ordered SnS<sub>1.5</sub>Se<sub>0.5</sub> [No. 166] by GGA-PBE → volume 25.8 A^3/atom
α-PbO2-type SnO2 [Pbcn], (100) surface, 4.8 Å film by HSE → calculated energy band gap 2.65 eV [experimental value: SnO2 (Pbcn): band gap = 3.79 eV (film, (100) face, optical transmittance)]
CdTl<sub>4</sub>As<sub>4</sub>Se [No. 160] by GGA-PBE → formation energy -0.01 eV/atom
CdSnSi2O7 [C2] by r²SCAN → mean separation ⟨d⟩ between silicon and its 4 closest neighbors 1.629 angstrom
CoRuCuAl [No. 119], iron substituting for copper, 1/8 substitution by GGA-PBEsol (remark: doubtful) → net spin magnetization integrated over the cell 12.98 μB
TaVRu<sub>2</sub>(110) [No. 123], 10.3 Å thin film by PET-OMat-S (machine-learned potential) → γ<sub>surf</sub> 2.57 J/m²
HfSnO4 [Pmma], N substituting for O (next to 1 Hf and 1 Sn), 12.5% N by r²SCAN → unit-cell edge length a 3.998 angstrom, cell length b 6.472 angstrom, lattice parameter c 9.362 angstrom, ⟨d<sub>NN</sub>⟩ (dopant site, 2-fold coordination) 2.029 angstrom, relative variation of the volume per atom -0.715 %
TiSiC<sub>2</sub> [No. 156], nitrogen substituting for carbon (site 2 of 6), 1/18 substitution by GGA-PBEsol → unit-cell edge length a 3.170 angstrom, lattice parameter c 15.94 angstrom, ⟨d<sub>NN</sub>⟩ (dopant site, 4-fold coordination) 1.969 angstrom, relative variation of the volume per atom -0.519 %
BiSb [R3m], (11-20) surface, 6.7 Å film by GGA-PBE → avg. NN distance r<sub>NN</sub> 2.881 angstrom, film thickness (nucleus to nucleus) 4.222 angstrom, minimum distance between any two atoms 2.778 angstrom
Mg<sub>2</sub>CdZnTe<sub>4</sub> [No. 8], neutral tellurium vacancy (next to 1 Cd, 2 Mg and 1 Zn), supercell size: 32 atoms by PBE0 → calculated maximum bandgap in the neighbourhood of the Fermi energy 2.949 eV, calculated occupied-unoccupied gap 2.949 eV
In6Se5S [Cm], sheet, 2 layers by r2SCAN+rVV10 → cleavage energy 0.26 J/m²
InAg<sub>3</sub>O<sub>2</sub> [No. 51] by GGA-PBE → volume 20.0 A^3/atom
Ir2SbAsS2 [P21], (001) surface, 17.7 Å film by PET-MAD-S 1.6 (machine-learned potential) → γ<sub>surf</sub> 1.26 J/m²
β-ZnP<sub>2</sub> by HSE06@PBE → calculated smallest direct gap 1.455 eV [experimental value: band gap = 1.6 eV (black modification (type 2), single crystal, 2 K, from D exciton series, E perpendicular to c)]
Bi2Te2S, sheet by HSEsol → VBM depth below vacuum 6.01 eV
ordered GaTe<sub>0.5</sub>Se<sub>0.5</sub>, neutral tellurium vacancy (site 3 of 3) in a sheet, supercell size: 36 atoms by GGA-PBE (remark: doubtful) → VBM depth below vacuum 5.28 eV
AlRu, (110)-oriented film, t ≈ 8 Å, outermost Al atoms replaced with Ga by PW91 → electronic DOS in a window of about ±0.2 eV centered on the Fermi energy 0.923 states/eV per atom
Ge<sub>2</sub>Si(100) [No. 12], d<sub>slab</sub> = 11.9 Å, hydrogen termination by r²SCAN → film thickness t between the outermost non-hydrogen atom centers 9.852 angstrom, minimum interatomic distance excluding H atoms 2.349 angstrom
CdZnO2 [P4/mmm], neutral Cd vacancy, 32-atom cell by GGA-PBEsol → average outward breathing displacement of the defect's nearest neighbours 0.051 angstrom, largest atomic shift in the host crystal 0.134 angstrom
Cu3CdAl8 [Cmmm], Ag substituting for Cu (site 2 of 2), 1 in 6 by GGA-PBEsol → ΔE<sub>sub</sub> 0.41 eV
InGa<sub>2</sub>NAs<sub>2</sub> [No. 156], neutral arsenic vacancy (next to 4 Ga), supercell size: 24 atoms by GGA-PBE → calculated occupied-unoccupied gap 0.000 eV
stannite-type Cu<sub>2</sub>ZnSnS<sub>4</sub>, bismuth substituting for tin, 1/4 substitution by r²SCAN → unit-cell edge length a 5.434 angstrom, lattice parameter c 10.90 angstrom, ⟨d<sub>NN</sub>⟩ (dopant site, 4-fold coordination) 2.631 angstrom, relative variation of the volume per atom 1.545 %
SnPb2SiGe4 [Amm2] by GGA-PBE → unit-cell edge length a 4.343 angstrom, cell length b 8.692 angstrom, lattice parameter c 12.47 angstrom
ordered Ge<sub>0.875</sub>Si<sub>0.125</sub>(001) [No. 12], d<sub>slab</sub> = 8.0 Å, hydrogen termination by r²SCAN → electron affinity (EA) 3.22 eV
Al<sub>4</sub>Hf<sub>2</sub>C<sub>5</sub> [No. 12], nitrogen substituting for carbon (next to 5 Al), 1/15 substitution by GGA-PBE → electronic DOS in a window of about ±0.4 eV centered on the Fermi energy 0.088 states/eV per atom
Si, boron at a substitutional site, 1/32 substitution by r²SCAN → calculated maximum bandgap in the neighbourhood of the Fermi energy 0.710 eV, calculated occupied-unoccupied gap 0.000 eV [experimental value: undoped Si (crystalline, Fd-3m): band gap = 1.1 eV]
GaAl<sub>5</sub>N<sub>6</sub> [No. 146], lead substituting for gallium, 1/4 substitution by LDA → net spin magnetization integrated over the cell 0.926 μB, maximum atom-resolved spin moment 0.167 μB
Li<sub>3</sub>Al<sub>2</sub>GaO<sub>6</sub> [No. 12], neutral lithium vacancy (site 1 of 2), supercell size: 48 atoms, reference: pure elements by GGA-PBEsol → defect formation enthalpy ΔH<sub>f</sub> 4.99 eV
FePt [No. 166] by WC → electronic DOS in a window of about ±0.2 eV centered on the Fermi energy 0.767 states/eV per atom, ⟨v<sub>F</sub>⟩ 4.411 10⁵ m/s, spin polarisation near the Fermi level -53.49 %, maximum atom-resolved spin moment 2.876 μB [experimental value: FePt (P4/mmm): ordered moment = 2.8 μB (for Fe, by neutron diffraction, on a bulk sample)]
Hf<sub>2</sub>TaC<sub>3</sub>(100) [No. 12], 13.6 Å thin film by GGA-PBEsol → avg. NN distance r<sub>NN</sub> 2.201 angstrom, film thickness (nucleus to nucleus) 11.44 angstrom, minimum distance between any two atoms 2.054 angstrom
CSi<sub>2</sub>(10-10) [No. 164], 5.5 Å thin film by rev-vdW-DF2 → electronic DOS in a window of about ±0.2 eV centered on the Fermi energy 0.337 states/eV per atom
ordered KCl<sub>0.5</sub>Br<sub>0.5</sub>(11-20) [No. 166], 9.0 Å thin film by GGA-PBEsol → avg. NN distance r<sub>NN</sub> 3.073 angstrom, film thickness (nucleus to nucleus) 6.931 angstrom, minimum distance between any two atoms 3.025 angstrom